| formula | space group | system | functional | result | expt. |
|---|---|---|---|---|---|
| Ba2ZrTiO6 | Fm-3m | +1.5% biaxial strain in the (001) plane | PBE | volume 14.3 Å³ per atom | - |
| Si2TaTi | Immm | biaxially strained by +3% in the (010) plane | MACE-MPA-0 (machine-learned potential) | energy relative to the unstrained cell 21.77 meV/atom; mean in-plane stress, positive in tension 6.478 GPa | - |
| AuCd3 | Pm-3m | - | PBEsol | volume 19.2 Å³ per atom | AuCd3 (P63cm): volume = 20.38 Å³/atom (diffraction) |
| ScTiBiAlO6 | R3 | -1.6% biaxial strain in the (0001) plane | PBEsol | density of states within about 0.2 eV of the Fermi level 0.361 states/eV per atom; spin polarisation near the Fermi level 20.08 %; largest spin moment on one atom 0.198 μB; energy relative to the unstrained cell 1.773 meV/atom; mean in-plane stress, positive in tension 0.101 GPa | - |